{"formula": "hexagonal close-packed Ni", "case": "ε_biax = -3% in the (10-10) plane, all other strains zero", "xc": "r2SCAN meta-GGA", "DOS within ~0.2 eV of EF [states/eV per atom]": 1.695, "average Fermi velocity [10⁵ m/s]": 2.315, "spin polarisation near the Fermi level [%]": -83.52, "max. atomic spin moment ms [μ_B]": 0.723, "strain-induced change in total energy [meV/atom]": 34.19, "mean in-plane stress (negative in compression) [GPa]": -17.34, "observed": "unstrained Ni (Fm-3m): ordered moment = 0.6 μB (for Ni, reduced to saturation at 0 K)"}
{"formula": "intermetallic WRu2Pt", "sg": "Amm2", "case": "ε_biax = -3% in the (001) plane, all other strains zero", "xc": "HSE06 hybrid DFT", "DOS within ~0.2 eV of EF [states/eV per atom]": 0.420}
{"formula": "Zr2InN", "sg": "P63/mmc", "case": "+6.75% shear strain between [0001] and [1-100]", "xc": "MS-B86bl", "DOS within ~0.2 eV of EF [states/eV per atom]": 0.407}
{"formula": "HfPdSb", "sg": "P-62m", "case": "+1% biaxial strain in the (0001) plane", "xc": "HSEsol", "DOS within ~0.2 eV of EF [states/eV per atom]": 0.640}
{"formula": "intermetallic MgRh4CoGa2", "sg": "P4/mmm", "case": "shear strain of +3.6% between the [001] and [110] directions", "xc": "HISS", "DOS within ~0.2 eV of EF [states/eV per atom]": 0.240, "spin polarisation near the Fermi level [%]": -2.35, "max. atomic spin moment ms [μ_B]": 2.536}
{"formula": "intermetallic V2MoNi", "sg": "P4/mmm", "case": "under 3 GPa pressure", "xc": "r2SCAN meta-GGA", "DOS within ~0.2 eV of EF [states/eV per atom]": 1.221}
{"formula": "Na2ScTiS4 (sodium scandium titanium sulfide)", "sg": "P2/m", "xc": "r2SCAN meta-GGA", "remark": "doubtful: the cells may be in different spin or electronic states, so their differences needn't come from the stated change", "DOS within ~0.2 eV of EF [states/eV per atom]": 0.379}
{"formula": "intermetallic GdNiPd3In", "sg": "R3m", "xc": "DFT (PBEsol)", "DOS within ~0.2 eV of EF [states/eV per atom]": 0.567, "spin polarisation near the Fermi level [%]": 0.57, "max. atomic spin moment ms [μ_B]": 6.971}
{"formula": "SrFe2Se4 (strontium iron selenide)", "sg": "I4/m", "xc": "HSE06 hybrid DFT", "DOS within ~0.2 eV of EF [states/eV per atom]": 0.246, "spin polarisation near the Fermi level [%]": 100, "max. atomic spin moment ms [μ_B]": 2.872}
{"formula": "LaZnGe2 (lanthanum zinc germanide)", "sg": "P2_1/m", "xc": "DFT (PBEsol)", "DOS within ~0.2 eV of EF [states/eV per atom]": 0.351}
{"formula": "PbTi2NbO6 (lead titanium niobium oxide)", "sg": "Fm-3m", "case": "under 8 GPa pressure", "xc": "WC", "remark": "doubtful: a missing or small moment may come from starting with too little spin, or none", "DOS within ~0.2 eV of EF [states/eV per atom]": 0.637, "max. atomic spin moment ms [μ_B]": 0.000}
{"formula": "intermetallic CoNi4Pd3", "sg": "Cmmm", "xc": "DFT-LDA", "DOS within ~0.2 eV of EF [states/eV per atom]": 1.309, "spin polarisation near the Fermi level [%]": -68.20, "max. atomic spin moment ms [μ_B]": 1.888}